Task: estimate the r2SCAN+U result for Ni13MnO14 (space group P-1).
Answer: elastic shear modulus 104 GPa and E-modulus 268 GPa

Q: What does r2SCAN give for Li₃Ca₂PN₄ (space group P2₁, #4)?
A: The elastic shear modulus is 60 GPa and the E-modulus is 145 GPa.

Task: estimate the r2SCAN result for layered LiTiO₂.
Answer: elastic shear modulus 80 GPa and E-modulus 200 GPa

Task: estimate the r2SCAN result for Ba₂MoO₃F₄ (space group Cc, #9).
Answer: elastic shear modulus 28 GPa and E-modulus 73 GPa

Task: estimate the r2SCAN result for ScTi₅N₆ (space group C2/m, #12).
Answer: elastic shear modulus 196 GPa and E-modulus 476 GPa

Task: estimate the r2SCAN+rVV10 result for CaSnO₃ (space group Pnma, #62).
Answer: elastic shear modulus 90 GPa and E-modulus 229 GPa
When CaSnO3 (Pnma) is measured, the shear modulus is 88 GPa (powder, ultrasonic interferometry).

Q: What does r2SCAN+rVV10 give for CaMgBe2Te4 (space group I-4)?
A: The elastic shear modulus is 11 GPa and the E-modulus is 31 GPa.

Task: estimate the r2SCAN result for V2S3 (space group P21/m).
Answer: elastic shear modulus 49 GPa and E-modulus 121 GPa

Q: What does r2SCAN give for Ti₂OsO₆ (space group P4̄2₁m, #113)?
A: The elastic shear modulus is 100 GPa and the E-modulus is 264 GPa.

Task: estimate the r2SCAN result for KNbO₂ (space group P6₃/mmc, #194).
Answer: elastic shear modulus 97 GPa and E-modulus 241 GPa

Task: estimate the r2SCAN+rVV10 result for ScHfAsP (space group P4/nmm).
Answer: elastic shear modulus 78 GPa and E-modulus 193 GPa

Task: estimate the r2SCAN result for MgPtO₂(OH)₂ (space group P6₃/m, #176).
Answer: elastic shear modulus 31 GPa and E-modulus 78 GPa

Task: estimate the r2SCAN result for Ba₂FeTiO₆ (space group I4/mmm, #139).
Answer: elastic shear modulus 95 GPa and E-modulus 233 GPa

Task: estimate the r2SCAN result for In₇Ga₈Al₁₆IrO₄₈ (space group P1, #1).
Answer: elastic shear modulus 69 GPa and E-modulus 181 GPa

Task: estimate the r2SCAN result for SnSiO3 (space group R-3).
Answer: elastic shear modulus 33 GPa and E-modulus 78 GPa

Task: estimate the PBEsol result for Y₁₇Zr₂₀N₄₀ (space group R3m, #160).
Answer: elastic shear modulus 119 GPa and E-modulus 297 GPa

Q: What does r2SCAN give for Dy₅Lu₃Ru₂Sn₂ (space group F4̄3m, #216)?
A: The elastic shear modulus is 32 GPa and the E-modulus is 82 GPa.

Task: estimate the r2SCAN result for ScB₃C₃ (space group P6̄2m, #189).
Answer: elastic shear modulus 106 GPa and E-modulus 263 GPa

Task: estimate the PBEsol result for Ta₂W₃Au₂ (space group I4/mmm, #139).
Answer: elastic shear modulus 98 GPa and E-modulus 261 GPa

Task: estimate the r2SCAN result for HfMnBi (space group P4/nmm).
Answer: elastic shear modulus 29 GPa and E-modulus 77 GPa

Q: What does r2SCAN+rVV10 give for Ba11Bi4Te5 (space group Cc)?
A: The elastic shear modulus is 17 GPa and the E-modulus is 42 GPa.

Q: What does r2SCAN give for LuAlO₃ (space group P2₁/m, #11)?
A: The elastic shear modulus is 73 GPa and the E-modulus is 192 GPa.

Task: estimate the r2SCAN result for Ti16N15 (space group P4/mmm).
Answer: elastic shear modulus 184 GPa and E-modulus 452 GPa

Q: What does r2SCAN give for B₂O₃ (space group P6₃/m, #176)?
A: The elastic shear modulus is 25 GPa and the E-modulus is 59 GPa.
Experiment gives B2O3 (amorphous) a shear modulus of 6.4 GPa (solid-like (unrelaxed) modulus of the glass). Experiment gives B2O3 (amorphous, glass) a Young's modulus of 17.4 GPa (ultrasonic).

Task: estimate the r2SCAN result for Sc₅Zr₅N₄ (space group P3̄m1, #164).
Answer: elastic shear modulus 63 GPa and E-modulus 161 GPa

Task: estimate the r2SCAN+D4 result for Li₂LaBiTe (space group R3̄m, #166).
Answer: elastic shear modulus 10 GPa and E-modulus 27 GPa

Q: What does r2SCAN+rVV10 give for OsTeSe (space group P213)?
A: The elastic shear modulus is 106 GPa and the E-modulus is 260 GPa.

Q: What does r2SCAN give for Na₃AlO₃ (space group C2/m, #12)?
A: The elastic shear modulus is 26 GPa and the E-modulus is 69 GPa.

Task: estimate the r2SCAN result for ScPd (space group Pm-3m).
Answer: elastic shear modulus 40 GPa and E-modulus 109 GPa

Task: estimate the r2SCAN result for LiInN (space group P63/mmc).
Answer: elastic shear modulus 62 GPa and E-modulus 153 GPa

Task: estimate the r2SCAN result for WO3 (space group Fd-3m).
Answer: elastic shear modulus 111 GPa and E-modulus 262 GPa

Q: What does r2SCAN give for Ru₄GaAl₄Ge (space group Amm2, #38)?
A: The elastic shear modulus is 108 GPa and the E-modulus is 275 GPa.